According to r²SCAN, a neutral Ru-on-V antisite in Sc4VRu5 in P4/mmm (40-atom cell) has a density of electronic states g(E) within roughly 0.4 eV on either side of the Fermi level of 0.676 states/eV per atom.

At the r²SCAN level, a neutral native oxygen interstitial (O_i) in BaIn2O4 in Fd-3m (28-atom cell) shows a calculated largest gap near E_F of 2.064 eV and a calculated E_gap (HOMO-LUMO) of 2.064 eV. In the lab, undoped BaIn2O4 (monoclinic, P21/c) shows a band gap of 2.8 eV (powder, diffuse reflectance).